According to HSE06@PBE, a neutral Zr-on-Hf antisite in HfZrO4 [P21] (24-atom cell) has a calculated largest energy gap near the Fermi level of 5.980 eV and a calculated ε(lowest unoccupied) − ε(highest occupied) of 5.980 eV.

At the BLYP level, ordered Mg0.5Cd0.25Zn0.25O [Pmm2] shows a calculated largest energy gap near the Fermi level of 1.514 eV and a calculated ε(lowest unoccupied) − ε(highest occupied) of 1.514 eV.

According to HSEsol, ordered Ba0.5Sr0.5TiO3 [Imm2] has a calculated largest energy gap near the Fermi level of 3.519 eV and a calculated ε(lowest unoccupied) − ε(highest occupied) of 3.519 eV. In experiments on Ba0.5Sr0.5TiO3 (alloy, Pm-3m), the band gap is 3.46 eV (film, optical absorption edge).

At the LDA level, Ga substituting for Ge in Ge3N4 [I-43d] (1 in 12) shows a calculated largest energy gap near the Fermi level of 1.843 eV and a calculated ε(lowest unoccupied) − ε(highest occupied) of 0.000 eV.